Within DFT-HSE06, Bi<sub>4</sub>GeTe<sub>7</sub> in P-3m1 is found to have a volume per atom of 34.7 Å³ per atom.
Within PBE+D3, spinel manganese thiochromite (remark: D3 may have made this false) is found to have a volume per atom of 17.7 Å³ per atom. Experiment gives it a volume of 18.45 Å³/atom (diffraction).
BiO(IO3) in Pca21 was studied in vdW-DF2, where its volume per atom equals 16.4 Å³ per atom. Experimentally, it has a volume of 14.96 Å³/atom (296 K, diffraction).
Within DFT (LDA), HoVO<sub>4</sub> (holmium vanadate) in I4<sub>1</sub>/amd is found to have a volume per atom of 12.6 Å³ per atom. In the lab, it shows a volume of 13.30 Å³/atom (diffraction).
K<sub>2</sub>PdSe<sub>10</sub> in Pbam was studied in DFT-PBE, where its volume per atom equals 31.9 Å³ per atom.
cubic perovskite potassium trifluoronickelate was studied in RPBE, where its volume per atom equals 14.2 Å³ per atom.
Within SCAN, Sr3Cu2Sc2O5S2 in I4/mmm is found to have a volume per atom of 15.2 Å³ per atom. Experimentally, it has a volume of 15.42 Å³/atom (diffraction).
Ag7AsS6 in P213 was studied in r2SCAN+rVV10, where its volume per atom equals 20.2 Å³ per atom. In the lab, it shows a volume of 20.52 Å³/atom (diffraction).
Cr3Si in Pm-3n was studied in vdW-DF-cx, where its volume per atom equals 11.2 Å³ per atom. When Cr3Si (Pm-3n) is measured, the volume is 11.81 Å³/atom (diffraction).
Within RPBE, K<sub>2</sub>Te (dipotassium telluride) in Fm-3m is found to have a volume per atom of 49.6 Å³ per atom. Experiment gives it a volume of 45.15 Å³/atom (diffraction).
rock-salt lanthanum monoselenide in Fm-3m was studied in DFT-PBEsol, where its volume per atom equals 27.3 Å³ per atom. When it is measured, the volume is 27.60 Å³/atom (diffraction).
K<sub>3</sub>B<sub>6</sub>O<sub>10</sub>Cl (KBOC) in R3m was studied in vdW-DF-cx, where its volume per atom equals 13.0 Å³ per atom. Experimentally, it has a volume of 12.99 Å³/atom (296 K, diffraction).
Cu3Au-type ScPt<sub>3</sub> was studied in PET-OMat (a learned potential that was trained on PBE), at its own relaxed structure and not DFT's, where its volume per atom equals 16.1 Å³ per atom. Experimentally, it has a volume of 15.45 Å³/atom (diffraction).
C15 HfV<sub>2</sub> was studied in PET-OMat (a learned potential that was trained on PBE), at its own relaxed structure and not DFT's (remark: in space group I4_1/amd), where its volume per atom equals 16.3 Å³ per atom. Measurements on it find a volume of 16.80 Å³/atom (diffraction).
Within r2SCAN+D4, penroseite (nickel diselenide) is found to have a volume per atom of 18.0 Å³ per atom. As measured, it has a volume of 17.67 Å³/atom (diffraction).
L12-ordered Fe<sub>3</sub>Pt was studied in HSE06+D3, where its volume per atom equals 13.0 Å³ per atom. In experiments on it, the volume is 12.97 Å³/atom (diffraction).